Simulation summary

Experiment gives LaV2Al20 (Fd-3m) a = 14.622 Å (CeCr2Al20-type cubic, powder, 300 K, X-ray diffraction).
Task: estimate the BEEF-vdW result for LaV2Al20 (Fd-3m).
Answer: cell parameter a 14.564 Å